First-principles data

Task: estimate the DFT (LDA) result for tetragonal CsO2 (+1% biaxial strain parallel to (001)).
Answer: theoretical VBM–CBM gap 0.00 eV

Task: estimate the rev-vdW-DF2 result for Pb2SSe [#166].
Answer: density ρ 7.825 g/cm³, average nearest-neighbour interatomic distance 3.013 Å, cell parameter a 4.288 Å, lattice constant c 21.00 Å and min. NN distance for Pb 2.993 Å

Q: What does DFT-PBEsol give for high tridymite (SiO2) (-0.8% axial strain in the [0001] direction)?
A: The theoretical VBM–CBM gap is 5.48 eV.
When unstrained SiO2 (amorphous, fused silica) is measured, the band gap is 9.0 eV (298 K).

Q: What does PBE+D4 give for Hg2SeTe [#160]?
A: The lowest optical phonon frequency at Γ (imaginary shown as negative) is 14.65 cm-1.

Q: What does DFT-PBE give for a two-dimensional crystal of MnI2?
A: The electron effective mass m* is 0.96 m0.

Task: estimate the HSEsol result for t-HfO2.
Answer: theoretical VBM–CBM gap 6.21 eV
As measured, HfO2 (phase not stated) has a band gap of 6.0 eV (gate oxide).

Task: estimate the DFT-r2SCAN result for K2PbCuCl6 [#225] (remark: doubtful).
Answer: average DOS within approximately ±0.2 eV of the Fermi level 0.184 states/eV per atom

Task: estimate the PBE+U result for Cs2Ni2O3F2 [#12].
Answer: formation enthalpy -1.68 eV/atom

Task: estimate the DFT-r2SCAN result for SrBi2Ta2O9 [#139] (P = 4 GPa).
Answer: average volume per atom 13.1 Å^3/atom
In the lab, SrBi2Ta2O9 (I4/mmm) at ambient pressure shows a volume of 13.85 Å³/atom (diffraction).

Task: estimate the DFT-r2SCAN result for SrHfO3 [#194] (using the SrTiO3 cell parameters).
Answer: theoretical VBM–CBM gap 3.97 eV
When unstrained SrHfO3 (cubic perovskite, Pm-3m) is measured, the band gap is 6.1 eV.

Task: estimate the SCAN result for InGa2PSb2 [I-4m2] (remark: doubtful: it includes the strain energy of another functional's geometry).
Answer: formation enthalpy -0.16 eV/atom

Task: estimate the DFT-PBE result for MnFePdNi5 [#38] ((001) plane strained biaxially by +3%, remaining dimensions unchanged).
Answer: average DOS within approximately ±0.2 eV of the Fermi level 0.735 states/eV per atom, spin polarization near the Fermi level -50.54 %, largest atomic spin magnetic moment 3.560 Bohr magnetons, strain energy E_s 24.00 meV per atom and average of the two in-plane principal stresses (tension taken as positive) 9.915 GPa

Task: estimate the DFT-HSE06 result for InAlSb2 [#156] (+2% axial strain in the [11-20] direction).
Answer: theoretical VBM–CBM gap 0.79 eV

Task: estimate the DFT-PBE result for HfPdSi [Pnma] (at 15 GPa).
Answer: lowest optical phonon frequency at Γ (imaginary shown as negative) 107.4 cm-1

Q: What does DFT-PBEsol give for CuS [#131] (+1.5% axial strain in the [110] direction)?
A: The theoretical VBM–CBM gap is 0.00 eV.

Task: estimate the DFT-PBE result for CoAgGa2 [Amm2].
Answer: formation enthalpy 0.03 eV/atom